ZnNiW<sub>6</sub> (Pm-3)
functional: GGA-PBEsol
density: 17.29 g/cc
mean nearest-neighbour distance: 2.523 Å
lattice parameter a: 4.903 Å
avg. NN distance at the W site (14 neighbors): 2.849 Å

W<sub>2</sub>S<sub>3</sub>Se (P2/m)
functional: PBE+D3(BJ)
density: 8.346 g/cc
mean nearest-neighbour distance: 2.426 Å
lattice parameter a: 5.508 Å
cell length b: 3.184 Å
c lattice constant: 12.32 Å
β (conventional cell): 90.52 deg

perovskite cadmium titanate (Pnma)
functional: GGA-PBEsol
density: 6.344 g/cc
mean nearest-neighbour distance: 2.020 Å
lattice parameter a: 5.415 Å
cell length b: 7.614 Å
c lattice constant: 5.289 Å
shortest Cd–X distance (X any atom): 2.235 Å
experimental value: density 6.5 g/cm³ (orthorhombic, 298 K), a = 5.422, b = 7.62, c = 5.307 Å (295 K, neutron powder diffraction, on the paper's own axes)

SnGeN2 (R3m)
functional: GGA-PBEsol
density: 5.528 g/cc
mean nearest-neighbour distance: 1.949 Å
lattice parameter a: 3.161 Å
c lattice constant: 22.84 Å
avg. NN distance at the Sn site (4 neighbors): 2.424 Å